FeB (space group Cmcm), +2.4% biaxial strain in the (001) plane, other dimensions held by WC → net moment 0.80 μB/atom; vs lab value: FeB (Pnma): net moment = 0.55 μB/atom (from magnetic isotherms, on a polycrystal)
Ba2TiSnO6 (space group C2/m), on the lattice of Ba2PbSnO6 by HSE06+BSE → refractive index at 589 nm with excitons 2.389
ordered GaSBr$_{0.5}$I$_{0.5}$ (space group #25) by DFT-LDA → calculated smallest direct gap 0.862 eV
LiTaPtHg (space group F-43m) by PET-OMat-S (machine-learned potential) → lowest optical phonon at the zone centre (negative if imaginary) 117.6 cm⁻¹